First-principles data

At the DFT-HSE06 level, tetragonal NaAlSe2 in I4/mcm, no. 140 shows a theoretical minimum vertical gap between the valence and conduction bands of 3.60 eV.

As measured, ZnP2 (P21/c) has a band gap of 1.6 eV (beta, monoclinic, exciton optical spectroscopy). According to DFT-HSE06, beta-ZnP2 in P21/c has a theoretical minimum vertical gap between the valence and conduction bands of 1.44 eV.